Simulation summary

C2H4N4 (P21/c), at 1 GPa | CHGNet 0.3.0+D3(BJ) (machine-learned potential) | volume 10 Å³ per atom [expt.: C2H4N4 (P21/c) at ambient pressure: volume 10.72 Å³/atom (200 K, diffraction)]